First-principles data

formula  space group  system  functional  remark  result  experimental value
rhombohedral Sb  R-3m  +2% biaxial strain in the (0001) plane  PBE+D3  without LO-TO splitting  highest optical phonon frequency at Γ 138 cm-1  unstrained Sb (R-3m): highest zone-centre phonon = 150.8 cm⁻¹ (single crystal, 290 K, femtosecond pump-probe reflectivity)
GaB$_3$As$_4$  R3m  -  MACE-MPA-0 (machine-learned potential)  -  volume 15.8 Å³/atom  -
SnSiC$_2$  P3m1  -  HSE06  -  theoretical E$_g$ (direct) 2.550 eV  -
LaYSc$_2$O$_6$  P4/mmm  -  PBE  -  E$_f$ -3.20 eV atom⁻¹  -
Ce2CdHgO6  R32  +1.2% biaxial strain in the (11-20) plane  PBEsol  -  volume 15.2 Å³/atom  -
H4NF  P63mc  +1% biaxial strain in the (0001) plane, other dimensions held  PET-OMat-S (machine-learned potential)  -  E$_{strain}$ 0.401 meV per atom; average in-plane stress (σ$_{xx}$ + σ$_{yy}$)/2 (tensile > 0) 0.619 GPa  -
cubic PbTiO$_3$  -  -  TPSS  -  volume 12.3 Å³/atom  PbTiO3 (P4mm): volume = 12.63 Å³/atom (diffraction)
Ag$_3$CuIn$_2$Sn$_2$  Pm  +2.4% biaxial strain in the (100) plane  PBE  doubtful  E$_{strain}$ 3.844 meV per atom  -
MnZn  Pm-3m  -  PBE  -  net spin moment 1.38 Bohr magnetons per atom  -
pyrochlore Y$_2$Hf$_2$O$_7$  -  +2% uniaxial strain along [001]  SevenNet-0 (machine-learned potential)  -  E$_{strain}$ 4.153 meV per atom; tension-positive uniaxial stress 5.069 GPa  -
cubic perovskite CsCdBr$_3$  Pm-3m  -  r2SCAN  -  E$_f$ -1.58 eV atom⁻¹  CsCdBr3 (P63/mmc): formation enthalpy = -1.54 eV/atom (powder, 298.1 K, solution calorimetry)
rhombohedral KNbO$_3$  R3m  -1% biaxial strain in the (0001) plane  PBE  -  a-axis length 5.671 angstrom; unit-cell parameter c 7.092 angstrom; crystal density 4.540 g/cm³; mean distance to the closest neighbouring atom 2.059 angstrom; out-of-plane strain normal to (0001) 0.492 %  unstrained KNbO3 (rhombic, Amm2): density = 4.64 g/cm³
Fe3NiP4O16  Pm  -  PBE+U  -  volume 11.8 Å³/atom  -
TiSiO$_4$  C222$_1$  -  PBE  -  volume 19.5 Å³/atom  -
Pt$_{10}$Tl$_2$AsP  Pmmm  -  revPBE  -  theoretical E$_{gap}$ 0.00 eV  -
ordered Ga0.25In0.25Al0.5N  P4/mmm, #123  -  HSE06@PBE  -  theoretical E$_{gap}$ 2.38 eV  -
Sc$_3$AlN$_4$  C2/m  -  AM05  -  volume 10.5 Å³/atom  -
GeSi$_3$O$_8$  C2/m  +2% biaxial strain in the (010) plane, other dimensions held  rigid-ion Morse (force field)  -  E$_{strain}$ 11.57 meV per atom; average in-plane stress (σ$_{xx}$ + σ$_{yy}$)/2 (tensile > 0) 10.02 GPa  -
InBN$_2$  R3m  at 10 GPa  PBEsol  -  harmonic mean of the directional hole effective masses 0.379 m_e  -
ScRu$_2$  P6$_3$/mmc  -  SCAN  -  volume 16.0 Å³/atom  -
AlBNSb  Cm  -2.25% uniaxial strain along [010]  PBEsol  -  volume 15.5 Å³/atom  -
AgBiO$_2$  P4mm  -  HSEsol  -  theoretical E$_{gap}$ 0.98 eV  -
CdZn3S2Se2  P3m1  +1.2% uniaxial strain along [1-100]  SevenNet-0+D3(BJ) (machine-learned potential)  -  volume 22.5 Å³/atom  -
BaMgTe$_2$O$_7$  Ama2  -  r2SCAN  -  theoretical E$_g$ (direct) 2.731 eV  -
CdZn5Te6  C222  -  MACE-MPA-0 (machine-learned potential)  -  volume 27.4 Å³/atom  -
Mg$_4$As$_2$S  P-6m2  -  GW (G0W0 from PBE)  -  theoretical E$_g$ (direct) 1.383 eV  -
B2 RuAl  -  +2.4% uniaxial strain along [001]  SevenNet-l3i5 (machine-learned potential)  -  E$_{strain}$ 5.372 meV per atom; tension-positive uniaxial stress 5.154 GPa  -
Cu2OSe  P-6m2  -  MACE-MPA-0 (machine-learned potential)  without LO-TO splitting  highest optical phonon frequency at Γ 207 cm-1  -
CdSnN2  P3m1  -  SevenNet-l3i5 (machine-learned potential)  -  volume 16.4 Å³/atom  -
CdZn3SeTe3  P3m1  -  r2SCAN  -  harmonic mean of the directional hole effective masses 0.307 m_e; Hill-averaged shear modulus G$_H$ 21.15 GPa; E$_{Hill}$ 55.42 GPa; C11 76.50 GPa; C12 35.91 GPa  -
Ti$_3$CN$_2$  P-3m1  -  PBE  -  volume 9.8 Å³/atom  -
Pt$_2$O  P-3m1  -  RPBE  -  theoretical E$_{gap}$ 0.00 eV  -